{"compound": "monoclinic Ra8In8O19", "space_group": "Cm, no. 8", "method": "r2SCAN meta-GGA", "magnetic moment [Bohr magnetons per atom]": 0.00}
{"compound": "tetragonal CsLiCdTe2", "space_group": "I-4m2, no. 119", "method": "r2SCAN+rVV10", "mass per unit volume [g/cm³]": 5.06, "ΔE vs. competing phases [meV/atom]": -48, "cohesive energy per atom [eV/atom]": 2.81}
{"compound": "monoclinic AgNb2Te4", "space_group": "C2/m, no. 12", "method": "r2SCAN+rVV10", "rigidity modulus [GPa]": 20, "elastic modulus [GPa]": 54}
{"compound": "orthorhombic MnIrSi", "space_group": "Pnma, no. 62", "system": "(1 1 1) face", "method": "r2SCAN meta-GGA", "specific surface energy [J/m^2]": 2.00}
{"compound": "La3S4", "space_group": "I-43d", "method": "isotropic Eliashberg theory in PBEsol", "superconducting critical temperature Tc from the isotropic Eliashberg equations [K]": 13.1, "experiment": "superconducting temperature 8.25 K (by two different methods)"}
{"compound": "tetragonal Cr5B3", "space_group": "I4/mcm, no. 140", "system": "(1 0 1) face, without spin polarization", "method": "r2SCAN meta-GGA", "specific surface energy [J/m^2]": 3.80}
{"compound": "tetragonal Ba4Se3Br", "space_group": "I4/mmm, no. 139", "system": "temperature: 300, grain: 20, mass of: Br, mass: 127.6", "method": "Boltzmann equation in r2SCAN+rVV10, with Br's mass set to 127.6", "remark": "without scattering by electrons; metallic, and in good metals electrons carry most of the heat; the lattice part leaves out scattering by electrons, so may be too high", "r2SCAN Boltzmann-transport lattice thermal conductivity κ_lat at 300 K, averaged over x, y and z, with the mass of one element artificially changed [W/(m K)]": 8.77, "lattice thermal conductivity along the most conductive direction at 300 K (BTE, r2SCAN, atomic mass of one element changed) [W/(m K)]": 9.42, "κ_lat along the lowest-conductivity axis (T = 300 K, BTE, r²SCAN, mass of one atomic species changed) [W/(m K)]": 7.48, "κL,max/κL,min at 300 K (r²SCAN, BTE, mass of one element modified)": 1.26, "mean phonon thermal conductivity of the isotopically pure crystal at 300 K from the Boltzmann transport equation in r2SCAN, with the mass of one element altered [W/(m K)]": 8.91, "lattice thermal conductivity along the a axis at 300 K from the Boltzmann transport equation in r2SCAN with the atomic mass of one element changed [W/(m K)]": 9.42}
{"compound": "monoclinic Fe7Al3", "space_group": "C2/m, no. 12", "method": "r2SCAN meta-GGA", "magnetic moment [Bohr magnetons per atom]": 1.72}
{"compound": "tetragonal ZrSiS", "space_group": "P4/nmm, no. 129", "method": "r2SCAN meta-GGA", "bulk modulus [GPa]": 133, "experiment": "bulk modulus 141 GPa (tetragonal PbFCl-type, high-pressure synchrotron XRD)"}
{"compound": "trigonal KBa2Nb3O9", "space_group": "P-3m1, no. 164", "method": "r2SCAN meta-GGA", "minimum plasma frequency over polarization directions [eV]": 3.73, "principal plasma energy ratio ħω_p,mid/ħω_p,max": 1, "flat-surface absorptance averaged over the solar spectrum [%]": 46, "light transmittance τv of a layer of thickness 10 nm under daylight illumination [%]": 98, "plasmonic FOM (−Re ε/Im ε) at 633 nm": 0.00, "R(633 nm) [%]": 19}
{"compound": "cubic ReSi", "space_group": "P2_13, no. 198", "system": "(2 2 1) face", "method": "r2SCAN meta-GGA", "specific surface energy [J/m^2]": 2.58}
{"compound": "orthorhombic Ba3WN4", "space_group": "Pbca, no. 61", "method": "MPB, on r2SCAN with the gap of HSE06", "minimum waveguide pitch (two guides, λ = 532 nm) [nm]": 645}